Computed values

DFT (LDA) predicts that Mn2B (I4/mcm) has a near-Fermi-level density of states (DOS, window half-width ≈ 0.2 eV) of 0.780 states/eV per atom.
DFT (LDA) predicts that ordered Ga0.5Al0.5As0.5Sb0.5 (P3m1, No. 156) (+1.6% biaxial strain in the (0001) plane, other dimensions held) has a theoretical bandgap energy of 0.2 eV.
GW (G0W0 from PBE) predicts that cubic perovskite ScLaO3 has a theoretical bandgap energy of 3.5 eV. Experimentally, ScLaO3 (Pnma) has a band gap of 6.0 eV (onset of optical conductivity).
EAM (force field) predicts that Ni7Fe (Cmmm, No. 65) has a volume of 11 A^3/atom.